Calculated properties

[PBE0@PBE] Ge2SSe (Pmc21), atomically thin sheet, 1L: calculated band gap = 2.3 eV [observed: bulk Ge2SSe (alloy, Pnma): band gap 1.38 eV (polarised absorption and photoreflectance)]
[GGA-PBEsol] Tl2PdBr4 (P4/mmm), neutral Pd monovacancy, simulation box of 28 atoms: calculated gap between filled and empty levels = 0.000 eV
[HSE06+D3] Li2TeCl6 (P-31m), sheet, 1 layer: cleavage energy = 0.1 J/m2
[r2SCAN-L] Rb2AlGaSe3S (P1): volume = 31 Å³/atom
[HSE] Mg4TiSiO8 (C2/m), neutral Mg vacancy (6-fold site), 28-atom cell, from the pure elements (remark: doubtful: it includes the strain energy of another functional's geometry): formation energy = 9.3 eV
[GGA-PBEsol] hcp Ni, substitutional Ga dopant, sublattice concentration 1/36: substitution energy = -1.1 eV
[DFT-LDA] In6P5As (Pm), substitutional Sn on the As site, sublattice concentration 1/4 (remark: doubtful: it includes the strain energy of another functional's geometry): substitution energy = 1.5 eV
[rVV10] In2Te5(II) (C2/c): lattice constant a = 16.74 Å, lattice constant b = 4.429 Å, lattice constant c = 41.20 Å, density = 5.749 g/cm³, mean distance to the nearest neighbour = 2.874 Å, β of the conventional cell = 100.2 ° [observed: a = 16.375, b = 4.33, c = 40.73 Å (powder XRD, on the paper's own axes)]